Simulation summary

Formula & Symmetry & Case & Theory & Remark & Result & experimental value \\
\hline
CsRb2BN2 & P63/mmc & (10-10) surface, another cut & r²SCAN+rVV10 & may be polar & γ$_{surf}$ 0.50 J/m^2 & - \\
marcasite FeS2 & Pnnm & - & DFT (r2SCAN) & - & bulk elastic modulus 155 GPa & bulk modulus = 146.5 GPa (powder, high-pressure X-ray diffraction) \\
YPd2P2 & I4/mmm & - & DFT (PBE) & - & cell volume per atom 16.7 A^3/atom & - \\
tungsten mononitride (WN) & Pm$\bar{3}$m, no. 221 & - & DFT (r2SCAN) & - & modulus of rigidity 245 GPa; elastic modulus (E) 603 GPa & WN (phase not stated): Young's modulus = 390 GPa (single crystal) \\
Ga$_3$InAs$_4$ at a strain of +1.2% & - & - & HSE with spin-orbit coupling, exact exchange interpolated by composition & - & height of the lowest X or L conduction-band minimum 0.581 eV & - \\
WMo$_2$O$_9$ (tungsten molybdenum oxide) & P2$_1$/m, no. 11 & - & r²SCAN+rVV10 & - & magnetization M 0.00 μB/atom & - \\
Pt/Rh(111) (ε = −2%, T = 150 °C) & - & - & PBE & - & d-band centre position E$_d$ -2.78 eV; min. ΔE$_{ex}$ with the 2nd layer 0.26 eV; frequency of the M–CO stretching mode for atop-bound CO 505 cm-1; desorption T 354 K; CO surface coverage 0.25 ML & - \\
NaAcPo$_2$ & R$\bar{3}$m, no. 166 & - & hybrid DFT (HSE06) & - & calculated direct gap E$_g$^dir 2.29 eV & - \\
layer of MgCd$_3$Se$_4$ on +0%-strained GaIn$_3$As$_4$, starting with the cation plane & - & - & HSE06 with PBE spin-orbit shift and PBE potential alignment & positive if it keeps its carrier in the second material & valence-band discontinuity ΔE$_V$ 1.42 eV; conduction-band discontinuity ΔE$_C$ 0.0403 eV & - \\
GaAlTe$_5$ (gallium aluminum telluride) & I$\bar{4}$, no. 82 & - & hybrid DFT (HSE06) & - & calculated direct gap E$_g$^dir 1.93 eV & - \\
Pb$_2$MnO$_6$ (lead manganese oxide) & P312, no. 149 & - & r²SCAN+U & - & cell volume per atom 12.2 A^3/atom & - \\
diamond (C), doped with 10^18.5 cm⁻³ B, grown at 1600 °C & - & - & r²SCAN & - & log10 of the p-type carrier density in 1/cm³ 17.26; log10 dopant solubility [cm^-3] 20.15; μ − μ$_{sat}$ -1.26 eV & - \\
PaIr3B2 & P6/mmm & - & DFT (r2SCAN) & - & decomposition energy ΔE$_d$ (compound minus competing phases) -37 meV per atom & - \\
Ba2AgInTe4 & I-42m & interstitial H & r²SCAN, against HSE06's band edges & - & donor level below the CBM 0.53 eV; acceptor level above the VBM 1.23 eV; depth of the defect's deepest level from the nearer band edge 0.53 eV & - \\
Mg$_2$PtTe (magnesium platinum telluride) & R$\bar{3}$m, no. 166 & - & r²SCAN+rVV10 & - & cell volume per atom 22.0 A^3/atom & - \\
+0.5% strained surface of H$_2$N–Si–O–Si(O)(O)–NH$_2$ dimers & - & - & DFT (PBE) & - & combined strain and steric hindrance energy 0.14 eV per dimer; IE 3.36 eV & - \\